First-principles data

1. SiGe (space group Imm2), -2.25% biaxial strain in the (100) plane: DFT (PBEsol) volume 21 Å³ per atom
2. ordered Sc0.75In0.25N (space group C2/m), (001)-plane biaxial strain: +2%: DFT (PBE) volume 12 Å³ per atom
3. SnNiCu2S4 (space group Fmm2): PET-OMat-S (machine-learned potential) volume 19 Å³ per atom
4. WNb3O8 (space group C2/m), uniaxially strained by +1.5% along [010]: DFT (PBEsol) volume 12 Å³ per atom
5. Ag5FCl4 (space group I4/mmm), +2% biaxial strain in the (100) plane: GFN1-xTB (tight binding) volume 22 Å³ per atom
6. ordered Mg0.5Zn0.5O (space group R3m), 4 GPa: DFT-LDA volume 11 Å³ per atom
7. Sn2GePb5 (space group P3m1): DFT (PBEsol) volume 37 Å³ per atom
8. baddeleyite-type TiO2 (space group P21/c): r2SCAN meta-GGA volume 10 Å³ per atom; vs expt.: volume 8.68 Å³/atom (diffraction)
9. TiZrC2 (space group P4/mmm): DFT (PBEsol) volume 11 Å³ per atom
10. ordered In0.6Ga0.4P (space group I-4m2), uniaxially strained by -2.4% along [100]: DFT-LDA volume 23 Å³ per atom
11. ordered Cd0.5Hg0.5S (space group P3m1): SevenNet-l3i5 (machine-learned potential) volume 27 Å³ per atom
12. In4Au (space group I4/mmm): DFT (PBE) volume 25 Å³ per atom
13. Na3Cu5O4 (space group Cm), -1.6% biaxial strain in the (001) plane: PET-OMat-S+D3(BJ) (machine-learned potential) volume 13 Å³ per atom
14. Tl2Ba2CuO6 (space group I4/mmm), +1.5% uniaxial strain along [110]: PET-MAD-S 1.6 (machine-learned potential) volume 16 Å³ per atom; vs expt.: unstrained Tl2Ba2CuO6 (Cmce): volume 15.87 Å³/atom (diffraction)
15. ordered Ge0.125Si0.875 (space group P-43m): DFT (PBEsol) volume 20 Å³ per atom
16. TaNbO5 (space group Pmc21), -2.25% biaxial strain in the (001) plane: PET-OMAD-S (machine-learned potential) volume 17 Å³ per atom